We ran PBEsol on SnZnPAs (space group No. 24) (uniaxial [001] strain of +1.5%, laterally clamped) and found that its mean distance to the closest neighbouring atom is 2.441 angstrom, its distance from arsenic to the closest atom in its first coordination shell is 2.463 angstrom and its longest As–neighbour distance in the first coordination sphere is 2.614 angstrom.
When GaIn2YN4 (space group No. 8) is calculated with PBE, the avg. NN distance at the Y site (4 neighbors) is 2.225 angstrom.
When Cd6Mg2S3Se5 (space group No. 8) (-2% biaxial strain parallel to (001)) is calculated with PBE, the CBM effective mass is 0.12 m₀.
We ran r2SCAN on PbZrBa2O6 (space group No. 225) ((111)-plane biaxial strain: +1.5%, cell clamped out of plane) and found that its calculated electronic band gap is 2.40 eV.
When In2Al2BN5 (space group R3m) (at 6 GPa) is calculated with PBE, the volume change is -3.438 %.
We ran HSE06@PBE on GaAl2N3 (space group P3m1) (P3m1 order with 17% unlike pairs) and found that its calculated electronic band gap is 4.29 eV. When GaAl2N3 (alloy, P63mc) is measured, the band gap is 4.87 eV (film, optical transmittance and reflectance).
When Al2PAs (space group R3m) (+1% biaxial strain in the (0001) plane, other dimensions held) is calculated with PBEsol, the ΔE vs. the undeformed cell is 2.496 meV/atom and the mean biaxial stress (tension positive) is 1.873 GPa.
When Sr2OCl2 (space group No. 65) is calculated with PBEsol (remark: doubtful), the directionally averaged hole effective mass (harmonic mean) is 1.931 m₀.
We ran PET-OMat-S (machine-learned potential) on zinc-blende GaAs (space group No. 216) and found that its atomic volume is 23.8 A^3/atom. In experiments on GaAs (F-43m), the volume is 22.59 Å³/atom (diffraction).
When rock-salt BiSe is calculated with PBE+D3(BJ), the atomic volume is 28.1 A^3/atom. In the lab, it shows a volume of 26.87 Å³/atom (diffraction).
We ran LDA on CoFe2 (space group No. 155) (-1.5% biaxial strain parallel to (0001)) and found that its average DOS within approximately ±0.2 eV of the Fermi level is 1.369 states/eV per atom.
When NiO8ICl (space group No. 146) is calculated with r2SCAN+rVV10, the largest atomic spin magnetic moment is 1.658 μ_B.